Computed values

According to PBEsol, CuAu-ordered GaAlN2 (space group P-4m2) (-1.5% biaxial strain in the (110) plane) has a perpendicular strain ε⊥ along the (110) normal of 1.582 %.
At the r2SCAN level, LaAgO3 (space group Pm-3m, no. 221) shows a density ρ of 7.313 g/cm³, a ⟨dNN⟩ of 2.198 Å, an a-axis length of 4.060 Å and a smallest separation between any silver atom and another atom of 2.030 Å.
At the LDA level, K3RbSeTe4 (space group Imm2, no. 44) (remark: doubtful: it includes the strain energy of another functional's geometry) shows a ΔE relative to the R3m configuration of -0.361 meV/atom.
At the r2SCAN level, Sr2ZrRuO6 (space group I4/m, no. 87) shows an a-axis length of 5.667 Å, a c lattice constant of 8.123 Å, a density ρ of 5.901 g/cm³ and a ⟨dNN⟩ of 2.125 Å.
According to PBE+D3(BJ), HfZrS4 (space group P2/m) has a mean atomic volume of 21.7 Å^3/atom.
According to SevenNet-0 (machine-learned potential), stishovite (SiO2) (space group P42/mnm) has a relative total energy (P41212 phase taken as zero) of 198.8 meV/atom.
At the GW (G0W0 from PBE) level, cubic diamond (C) shows a calculated lowest direct bandgap of 7.388 eV. In the lab, it shows a smallest direct gap of 7.3 eV (ultraviolet reflectance with Kramers-Kronig analysis).
According to PBE+D3(BJ), β-In2Se3 (space group R-3m, no. 166) has a mean atomic volume of 25.0 Å^3/atom. When In2Se3 (R-3m) is measured, the volume is 27.85 Å³/atom (diffraction).
At the SevenNet-l3i5 (machine-learned potential) level, ZnHfO3 (space group Cm) shows a mean atomic volume of 12.7 Å^3/atom.
According to PBEsol, TeO2 (space group P42/mnm, no. 136) has a mean atomic volume of 14.4 Å^3/atom. Experimentally, it has a volume of 14.50 Å³/atom (diffraction).
At the PET-OMAD-S (machine-learned potential) level, MgZn2O3 (space group P63mc, no. 186) (under uniaxial strain of +0.8% in the [1-100] direction) shows a mean atomic volume of 11.9 Å^3/atom.
According to GW (G0W0 from PBE), GaAlAsSb (space group R3m, no. 160) has a calculated VBM–CBM gap of 0.94 eV.